DFT-PBEsol predicts that HfPd2O6 [P-31m] has a V/N of 11.1 Å³ per atom.

DFT-PBEsol predicts that CaPtSi3 [I4mm] has a V/N of 17.4 Å³ per atom.

DFT-PBEsol predicts that In5P3Sb2 [I-4m2] has a V/N of 28.9 Å³ per atom.

DFT-PBEsol gives AlN [P4_2/mnm] ((110) plane strained biaxially by +2%) a V/N of 11.2 Å³ per atom. When unstrained AlN (P63mc) is measured, the volume is 10.43 Å³/atom (diffraction).

PET-OMat-S (machine-learned potential) predicts that Li3TaSe2Te2 [Cmm2] (under uniaxial strain of +1.5% in the [010] direction) has a V/N of 34.1 Å³ per atom.

DFT-PBEsol predicts that LiAg2La3O6 [C2/m] has a V/N of 18.6 Å³ per atom.

DFT-HSE06 gives Co2PtPdSi2 [P4mm] (+0.75% uniaxial strain along [110]) a V/N of 12.4 Å³ per atom.

SevenNet-0 (machine-learned potential) gives Sc2ZrPdPt2 [C2/c] ((001) plane strained biaxially by +1%) a V/N of 19.5 Å³ per atom.